{"compound": "cubic ZrCrF6", "space_group": "#225", "method": "DFT (PBEsol)", "magnetization M [Bohr magnetons per atom]": 0.50}
{"compound": "rhombohedral AlFe2Mn", "space_group": "#166", "system": "-1% (11-20) biaxial strain", "method": "DFT-LDA", "magnetization M [Bohr magnetons per atom]": 0.00, "observed": "unstrained AlFe2Mn (L2_1, Fm-3m): saturation moment per atom = 0.395 μB"}
{"compound": "orthorhombic Co2LiO4", "space_group": "#74", "method": "PBE+U", "remark": "not the ground state", "magnetization M [Bohr magnetons per atom]": 0.71}
{"compound": "cubic Pt3Gd", "space_group": "#221", "method": "DFT (PBE)", "magnetization M [Bohr magnetons per atom]": 1.76}
{"compound": "orthorhombic FeScSrO4", "space_group": "#19", "method": "r2SCAN meta-GGA", "magnetization M [Bohr magnetons per atom]": 0.00}
{"compound": "orthorhombic MnYBaO4", "space_group": "#62", "method": "r2SCAN meta-GGA", "magnetization M [Bohr magnetons per atom]": 0.00}
{"compound": "monoclinic Sn2V2S7Se", "space_group": "#8", "system": "FM ordering", "method": "vdW-DF-cx", "magnetization M [Bohr magnetons per atom]": 0.15}
{"compound": "rhombohedral NbTiO4", "space_group": "#166", "method": "revPBE", "magnetization M [Bohr magnetons per atom]": 0.17}
{"compound": "cubic lead iron tantalate", "space_group": "#225", "system": "AFM stacking of FM (111) layers", "method": "DFT (PBEsol)", "magnetization M [Bohr magnetons per atom]": 0.00}
{"compound": "trigonal Ge2V2Te5", "space_group": "#164", "system": "43% unlike-species pairs, P-3m1 ordering", "method": "DFT (PBEsol)", "magnetization M [Bohr magnetons per atom]": 0.48}
{"compound": "CaFeAlO4", "space_group": "Ccc2", "method": "PBE+U", "magnetization M [Bohr magnetons per atom]": 0.00}
{"compound": "hexagonal BiNi3Mn3P2", "space_group": "#174", "method": "DFT-LDA", "magnetization M [Bohr magnetons per atom]": 1.05}
{"compound": "tetragonal FeCrNb2", "space_group": "#123", "method": "DFT (PBE)", "magnetization M [Bohr magnetons per atom]": 0.13}
{"compound": "CuCrV3O10", "space_group": "C2/m", "method": "PBE+U", "magnetization M [Bohr magnetons per atom]": 0.13}
{"compound": "L12 PtNi3", "space_group": "Pm-3m", "system": "at 2 GPa", "method": "DFT (PBE)", "magnetization M [Bohr magnetons per atom]": 0.60, "observed": "PtNi3 (Cu3Au type (L1_2), ordered, Pm-3m) at ambient pressure: saturation moment per atom = 0.38 μB (annealed, ordered; extrapolated to 0 K)"}
{"compound": "monoclinic VZrS2Se2", "space_group": "#6", "system": "+2% axial strain in the [001] direction", "method": "DFT-LDA", "magnetization M [Bohr magnetons per atom]": 0.15}
{"compound": "Pt7FeNi8", "space_group": "Fmmm", "system": "on the lattice of Mn7FeNi8", "method": "r2SCAN+rVV10", "magnetization M [Bohr magnetons per atom]": 0.75}
{"compound": "orthorhombic Ni2CoPtB2", "space_group": "#42", "system": "lattice fixed to that of FeCoNi2B2", "method": "DFT-LDA", "magnetization M [Bohr magnetons per atom]": 0.10}
{"compound": "orthorhombic Ni5Pt3CoFe3", "space_group": "#25", "method": "DFT (PBE)", "magnetization M [Bohr magnetons per atom]": 1.23}
{"compound": "tetragonal Pb2Mn2Ca", "space_group": "#139", "system": "FM ordering", "method": "r2SCAN+rVV10", "magnetization M [Bohr magnetons per atom]": 1.61}
{"compound": "orthorhombic PtMnTe2", "space_group": "#51", "system": "-1% axial strain in the [100] direction", "method": "DFT (PBE)", "magnetization M [Bohr magnetons per atom]": 0.76}
{"compound": "Y3Fe4Sn4", "space_group": "Immm", "method": "DFT (PBE)", "magnetization M [Bohr magnetons per atom]": 0.85}
{"compound": "trigonal Al2EuSi2", "space_group": "#164", "system": "lattice fixed to that of CaAl2Si2", "method": "r2SCAN+rVV10", "magnetization M [Bohr magnetons per atom]": 1.38, "observed": "unstrained Al2EuSi2 (P-3m1): saturation moment per atom = 1.4 μB (single crystal, in a saturating field, 2 K, SQUID magnetisation)"}
{"compound": "rhombohedral bismuth ferrite", "space_group": "#161", "system": "+1% (10-10) biaxial strain", "method": "HSEsol", "magnetization M [Bohr magnetons per atom]": 1.00, "observed": "BiFeO3 (perovskite): saturation moment per atom = 0.01 μB (in a saturating field, 5 K, weak ferromagnetism of canted antiferromagnet, epitaxial film, SQUID magnetometry)"}
{"compound": "tetragonal Ni4Co3Fe3", "space_group": "#99", "method": "DFT (PBE)", "magnetization M [Bohr magnetons per atom]": 1.55, "observed": "Ni4Co3Fe3 (alloy, Fm-3m): saturation moment per atom = 1.459 μB (saturation magnetisation from 60-300 K extrapolated to 0 K)"}
{"compound": "hexagonal manganese diboride", "space_group": "#191", "system": "under 20 GPa", "method": "DFT-LDA", "magnetization M [Bohr magnetons per atom]": 0.00, "observed": "MnB2 (AlB2 type, P6/mmm) at ambient pressure: saturation moment per atom = 0.0633 μB"}
{"compound": "monoclinic Al2NiCo", "space_group": "#10", "method": "r2SCAN meta-GGA", "magnetization M [Bohr magnetons per atom]": 0.26}
{"compound": "tetragonal AlNdGe", "space_group": "#109", "system": "+2.4% (001) biaxial strain", "method": "WC", "magnetization M [Bohr magnetons per atom]": 1.17, "observed": "unstrained AlNdGe (tetragonal LaPtSi type, I41md): saturation moment per atom = 0.9367 μB (1.8 K, high-field magnetisation)"}
{"compound": "orthorhombic Ni5PdFeMn", "space_group": "#71", "system": "+2.4% (010) biaxial strain", "method": "DFT (PBEsol)", "magnetization M [Bohr magnetons per atom]": 1.23}
{"compound": "hexagonal InAgNi", "space_group": "#194", "system": "lattice fixed to that of NiCuIn", "method": "DFT (PBE)", "magnetization M [Bohr magnetons per atom]": 0.00}
{"compound": "orthorhombic Nb2VScO8", "space_group": "#21", "method": "DFT (PBEsol)", "magnetization M [Bohr magnetons per atom]": 0.14}
{"compound": "monoclinic Ni4Co2FeMn", "space_group": "#12", "system": "under uniaxial strain of -3.6% in the [001] direction, other dimensions fixed", "method": "DFT (PBE)", "magnetization M [Bohr magnetons per atom]": 1.25}